DFT results

With r2SCAN, we obtain for the (101̄1) facet of hexagonal Zr₅Al₃C (No. 193) (top layer a half layer of ZrAl, then ZrAl and Zr) a work function of 3.60 eV. Calculations on a W_Y center in yttrium aluminum garnet (Y₃Al₅O₁₂) with DD-RSH-CAM yield a transition level above valence band (+3/+2) of 2.13 eV, a transition level below conduction band (+3/+2) of 6.01 eV, a transition level above valence band (+2/+1) of 3.69 eV, a transition level below conduction band (+2/+1) of 4.45 eV, a transition level above valence band (+1/0) of 5.69 eV and a transition level below conduction band (+1/0) of 2.46 eV. With r2SCAN, we obtain for lacunar spinel GaNb₄Se₈ a volume of 22.2 Å³ per atom. Measurements on GaNb4Se8 (F-43m) find a volume of 21.76 Å³/atom (diffraction). With PBE0, we obtain for Sr_Zr-F_O in baddeleyite (zirconium(IV) oxide) a binding energy (positive if they attract) (F_O(+1) + Sr_Zr(-2) → F_O–Sr_Zr(-1)) of 0.87 eV. Calculations on the (010) surface of Li2CdSiO4 (Pmn21) (ending in Li2O2 over O, from the bulk band edges) with r2SCAN yield an ionization energy of 6.34 eV. With HSE06, we obtain for a P_Si center in zinc-blende carborundum (remark: shallow levels aren't counted) an only stable charge of 1 e. With r2SCAN+rVV10, we obtain for monoclinic CaHPO₄·2H₂O (No. 9) a computed layer band gap of 5.63 eV and a computed layer least direct gap of 5.64 eV. With r2SCAN, we obtain for the (111) facet of FeSi-type osmium monosilicide (No. 198) (top layer Os, then 3 Si, from the bulk band edges) an ionization energy of 4.83 eV.